LiBaSb (P63/mmc): theory against experiment

Lattice constant c: calculated: r2SCAN 9.187 Å; PBEsol 8.944 Å | measured: 9.014 Å (293 K, diffraction)
Lattice constant a: calculated: r2SCAN 4.922 Å; PBEsol 4.877 Å | measured: 4.898 Å (293 K, diffraction)
Volume: calculated: AM05 31.18 Å³/atom; r2SCAN+rVV10 31.63 Å³/atom; the RPA on the volume (on r2SCAN's orbitals) 31.13 Å³/atom; MN15 31.74 Å³/atom; HSE06 31.82 Å³/atom; PET-OMat-S (machine-learned potential) 32.38 Å³/atom; PET-OMAD-S (machine-learned potential) 30.75 Å³/atom; r2SCANh 32.13 Å³/atom; PET-MAD-S 1.6 (machine-learned potential) 31.99 Å³/atom; HSEsol 30.91 Å³/atom; LDA 29.77 Å³/atom; r2SCAN 32.14 Å³/atom; PBEsol 30.73 Å³/atom; PBE 32.11 Å³/atom | measured: 31.22 Å³/atom (293 K, diffraction)